Calculations on intermetallic K2Na3Pb (R-3m) with DFT-r2SCAN yield a wavelength of the reflectance dip of 460 nm and a reflectance R(λ_dip) of 56 %. Calculations on Y8Ge3PSe4 (R-3m) with DFT-r2SCAN yield a bulk resistivity times mean free path along the axis where the product is largest of 45.6 ×10⁻¹⁶ Ω m². Calculations on K2NaInBr4 (potassium sodium indium bromide) (P2/m) with r²SCAN+rVV10 yield a b-axis electron effective mass of 0.46 m_e, a m_e* along c of 0.51 m_e and a m_e* (⊥ bc) of 1.7 m_e. Calculations on Sr2CaGaO (P4/mmm) with r²SCAN+rVV10 yield a V_zz at the Sr nucleus of -4.58 ×10²¹ V/m², an electric field gradient asymmetry η at the strontium nucleus of 0.21, an absolute value of the nuclear quadrupole coupling constant of strontium of 33.8 MHz, a highest nuclear quadrupole resonance frequency of strontium of 5.61 MHz, a V_zz at the Ca nucleus of -7.32 ×10²¹ V/m² and an electric field gradient asymmetry η at the calcium nucleus of 0.00. Calculations on Hf3Fe2Si3 (hafnium iron silicide) (Cmcm) with DFT-r2SCAN yield a volume of 15.4 Å^3/atom. With r²SCAN+rVV10, we obtain for Tl2LaCeS4 (thallium lanthanum cerium sulfide) (P2/m) an onset of opposite-spin states below the top of the valence band of 1.05 eV and an opposite-spin conduction band edge above the CBM of 0.35 eV. Calculations on Tl3Mg2MnCl9 (thallium magnesium manganese chloride) (P-3m1) with r²SCAN+U+rVV10 yield an absolute value of the nuclear quadrupole coupling constant of manganese of 0.417 MHz and a highest nuclear quadrupole resonance frequency of manganese of 0.125 MHz. Measurements on ZnTe (F-43m) find an electronic permittivity of 7.28. Measurements on ZnTe (cubic (-43m), F-43m) find a refractive index of 2.91 (at 700 nm). With r²SCAN+rVV10 shifted to the HSE06 gap, we obtain for wurtzite ZnTe (P63mc) a n(0) of 2.71, an ε_∞ of 7.33, a refractive index n (λ = 589 nm) of 2.96, a zero-frequency electronic birefringence Δn(0) of 0.023, an optical birefringence at 589 nm of 0.022 and an E_onset (direct absorption, α = 1/μm) of 2.42 eV. Calculations on Cs8H5F3 (R-3m) with r²SCAN + SOC yield a spin splitting ΔE_VB of 0.00 meV, a valence-band spin-splitting coefficient α of 0.00 eV Å, a conduction-band spin splitting of 0.00 meV and a spin-splitting coefficient α for conduction electrons of 0.00 eV Å. With DFT-r2SCAN, we obtain for 193Ir Mössbauer spectroscopy of intermetallic HfRh2Ir (P4/mmm) an Ir Mössbauer shift δ (w.r.t. Ir metal) of 0.93 mm/s. Calculations on intermetallic Y4ScAg5 (P4/mmm) with DFT-r2SCAN yield a 450 nm reflectance of 35 %, a 550 nm reflectance of 38 %, a 633 nm reflectance of 50 % and a 650 nm reflectance of 53 %. With r²SCAN+rVV10, we obtain for La2ZnS4 (lanthanum zinc sulfide) (Pnma) a formation energy of -2.00 eV/atom. Calculations on intermetallic TiCoGa2 (Cmcm) with DFT-r2SCAN yield a volume of 13.9 Å^3/atom. With r²SCAN+rVV10, we obtain for CuC4N2H4Cl2 (C2/m) a bulk modulus K of 28 GPa. Calculations on intermetallic ZrRuIr2 (P4/mmm) with DFT-r2SCAN yield an unscreened free-carrier plasma energy ħω_p of 6.78 eV, a lowest-energy plasmon of 13.25 eV, a quasi-static Q_LSPR (−ε_1/ε_2) at 633 nm of 0.28, a solar absorptance at zero transmittance of 34 %, a T_vis of a 10 nm film of 22 % and a spectral width of the hyperbolic regime of 0.00 eV. With r²SCAN shifted to the HSE06 gap, we obtain for Ag4O2N2S (Pna21) a n(0) of 2.31, an ε_∞ of 5.33, a refractive index n (λ = 589 nm) of 2.47, a zero-frequency electronic birefringence Δn(0) of 0.114, an optical birefringence at 589 nm of 0.180 and an E_onset (direct absorption, α = 1/μm) of 2.61 eV.